{"compound": "Co3Nb2V", "space_group": "P6_3/mmc, No. 194", "method": "r2SCAN meta-GGA", "maximum local moment m_max [μB]": 1.10, "μ_0M [T]": 0.18, "absolute value of the spin polarization at E_F [%]": 19, "ferromagnetic stabilization energy relative to the lowest competing magnetic order [meV per magnetic atom]": -8}
{"compound": "CoO6Sb2", "space_group": "P-31m, No. 162", "method": "r2SCAN meta-GGA", "maximum local moment m_max [μB]": 2.64, "μ_0M [T]": 0.00, "ferromagnetic stabilization energy relative to the lowest competing magnetic order [meV per magnetic atom]": -10, "observed": "CoO6Sb2 (P42/mnm): ordered moment 3.3 μB (powder, for Co, neutron diffraction)"}
{"compound": "CFe2SiY", "space_group": "Cmcm, No. 63", "method": "r2SCAN meta-GGA", "maximum local moment m_max [μB]": 1.85, "μ_0M [T]": 0.00, "absolute value of the spin polarization at E_F [%]": 0.00, "ferromagnetic stabilization energy relative to the lowest competing magnetic order [meV per magnetic atom]": -119}
{"compound": "FeLa3O6", "space_group": "Cmc2_1, No. 36", "method": "r2SCAN+U+rVV10", "maximum local moment m_max [μB]": 3.73, "μ_0M [T]": 0.37, "ferromagnetic stabilization energy relative to the lowest competing magnetic order [meV per magnetic atom]": 1}
{"compound": "MoO5Pa", "space_group": "C2/c, No. 15", "method": "HSE06 hybrid DFT", "maximum local moment m_max [μB]": 0.46, "μ_0M [T]": 0.00, "ferromagnetic stabilization energy relative to the lowest competing magnetic order [meV per magnetic atom]": -37}
{"compound": "Re3Co", "space_group": "P63/mmc", "method": "r2SCAN meta-GGA", "maximum local moment m_max [μB]": 0.83, "μ_0M [T]": 0.14, "absolute value of the spin polarization at E_F [%]": 41, "ferromagnetic stabilization energy relative to the lowest competing magnetic order [meV per magnetic atom]": 11}
{"compound": "InLa2O", "space_group": "Cmcm, No. 63", "method": "r2SCAN meta-GGA", "remark": "the magnetic order is undecided", "maximum local moment m_max [μB]": 0.04, "μ_0M [T]": 0.04, "absolute value of the spin polarization at E_F [%]": 23}
{"compound": "GaPtTi2", "space_group": "P4/mmm, No. 123", "method": "r2SCAN meta-GGA", "maximum local moment m_max [μB]": 0.67, "μ_0M [T]": 0.00, "absolute value of the spin polarization at E_F [%]": 0.00, "ferromagnetic stabilization energy relative to the lowest competing magnetic order [meV per magnetic atom]": -5}